orthorhombic NiPtGeSi (Pmn21); GGA-PBE; K_0: 143 GPa
Ge3Si3N8 (P-6), C substituting for N (next to 3 Si), 1 in 16; GGA-PBE; cell parameter a: 7.979 Å; cell parameter along the c axis: 3.023 Å; mean distance between the dopant and its 3 nearest neighbours: 1.836 Å; change in average atomic volume: 1.507 %
monoclinic CdSbS2Br (C2/m), sodium on the cadmium site (next to 4 Br and 2 S), 1 out of 6; GGA-PBEsol; energy of substitution: -0.04 eV
Al2CTe, (11-20) film, about 7 Å thick (on the ordered crystal's own axes), with Se for the outermost Te; GGA-PBE; electron affinity (EA): 3.99 eV
In5As3Sb2 (R3m), (11-20) surface, 8.9 Å film; MACE-MPA-0+D3(BJ) (machine-learned potential); surface energy γ: 0.58 J/m^2
trigonal PtPd2 (P-3m1), lead on the platinum site, with 25% lead; rSCAN (remark: doubtful); near-Fermi-level density of states (DOS, window half-width ≈ 0.4 eV): 1.097 states/eV per atom
NbMnGe (P-62m); GGA-PBE (remark: doubtful: it includes the strain energy of another functional's geometry); formation energy: -0.24 eV atom⁻¹
trigonal ScGaAlN3(11-20) slab (P3m1), film 6.4 angstroms in thickness; GGA-PBEsol; average nearest-neighbor distance ⟨d_NN⟩: 1.887 Å; z_max − z_min of the slab's atomic positions: 5.173 Å; shortest interatomic distance: 1.808 Å
In3Ga5Al2As10 (Pm); GGA-PBE; mixing enthalpy with respect to Cm In4AlAs5 and Cm Ga4AlAs5: 12.42 meV/atom
trigonal Cd2SeTe (P3m1); HSE06@PBE; computed bandgap: 0.94 eV
cubic Hf4SiGe3O16 (P-43m); GGA-PBEsol (remark: doubtful: it includes the strain energy of another functional's geometry); formation energy: -2.54 eV atom⁻¹
tetragonal Al2Rh (P4/mmm); r²SCAN; near-Fermi-level density of states (DOS, window half-width ≈ 0.4 eV): 0.342 states/eV per atom
Ti4Nb3Al9 (P4/mmm), neutral Al-on-Ti antisite (site 3 of 3), 32-atom cell, from the pure elements; GGA-PBEsol; defect formation energy: 0.57 eV
monoclinic Cd4Se2STe (Pm); AM05; cell volume per atom: 29.1 Å3/atom
monoclinic GaAlIn2O6 (Cm); PBE0@PBE; computed bandgap: 3.59 eV
cobalt ditelluride, thin (010)-oriented layer, approximately 9 Å thick, with Se on the outermost Te sites; GGA-PBE; near-Fermi-level density of states (DOS, window half-width ≈ 0.2 eV): 0.762 states/eV per atom; spin polarisation in the vicinity of the Fermi level: -7.25 %; maximum site-projected spin moment: 0.583 μ_B
ThCr2Si2-type LaNi2As2(101) slab, film 7.6 angstroms in thickness; GGA-PBEsol; surface energy γ: 1.14 J/m^2
rhombohedral TiTaC2(11-20) slab (R-3m), film 7.7 angstroms in thickness; r2SCAN+SOC (remark: doubtful: it includes the strain energy of another functional's geometry); surface energy γ: 3.69 J/m^2
orthorhombic NbVSn2O8 (Immm); LDA (remark: doubtful: it includes the strain energy of another functional's geometry); formation energy: -2.40 eV atom⁻¹
trigonal Ga2AlP2Sb(11-20) slab (P3m1), film 4.1 angstroms in thickness; PW91; ionization potential (IP): 5.33 eV
triclinic BiP6 (P-1); PBE+D3(BJ); near-Fermi-level density of states (DOS, window half-width ≈ 0.4 eV): 0.400 states/eV per atom
tiemannite (mercury(II) selenide), (110) facet, film 19.9 angstroms in thickness; GGA-PBEsol; workfunction: 5.31 eV
hexagonal GdCo3Ni2 (P6/mmm); PET-OMat-S (machine-learned potential); K_0: 133 GPa
rhombohedral gallium monosulfide (R-3m), two-dimensional crystal, 3 monolayers; HSE06@PBE; ionization potential (IP): 6.27 eV; vs observed: GaS (P63/mmc): ionisation energy 6.5 eV (ultraviolet photoemission in ultrahigh vacuum)
cubic MgHgIn4S8 (F-43m); r²SCAN; reciprocal of the direction-averaged inverse hole effective mass: 1.202 m_0; G_H: 25.17 GPa; Hill-averaged Young's modulus: 67.67 GPa; highest zone-center phonon frequency of the computed cell: 358.6 cm^-1; mixing enthalpy with respect to I41/amd HgIn2S4 and I41/amd MgIn2S4: 0.857 meV/atom; isotropic Poisson ratio (VRH): 0.344
CaZnSnSe4 (Aem2); PET-MAD-S 1.6 (machine-learned potential); G_H: 15.79 GPa; Hill-averaged Young's modulus: 39.91 GPa; highest zone-center phonon frequency of the computed cell: 252.7 cm^-1; isotropic Poisson ratio (VRH): 0.264; longitudinal wave velocity of the polycrystalline aggregate: 3.298 km/s; polycrystalline transverse sound velocity: 1.869 km/s
Al2CS (R-3m); WC; near-Fermi-level density of states (DOS, window half-width ≈ 0.4 eV): 0.050 states/eV per atom
K2BrCl (P4/mmm), neutral Br vacancy, 32-atom cell; r²SCAN; computed maximum gap around the Fermi energy: 3.946 eV; computed gap between the highest occupied and lowest unoccupied levels: 0.584 eV
rhombohedral cadmium tin diarsenide(11-20) slab (R-3m), film 6.0 angstroms in thickness; optB88-vdW; workfunction: 4.63 eV
hexagonal TiMoSe2Te2 (P-6m2), neutral molybdenum vacancy, 24-atom host supercell; rev-vdW-DF2; mean outward displacement of first-shell atoms from the defect site: 0.027 Å; greatest distance moved by any host atom: 0.052 Å
trigonal InGa2SbAs2(11-20) slab (P3m1), film 8.6 angstroms in thickness; AM05 (remark: doubtful: it includes the strain energy of another functional's geometry); surface energy γ: 0.48 J/m^2
ScVSi4 (F222), (110) surface, 8.3 Å film; r²SCAN; near-Fermi-level density of states (DOS, window half-width ≈ 0.2 eV): 0.566 states/eV per atom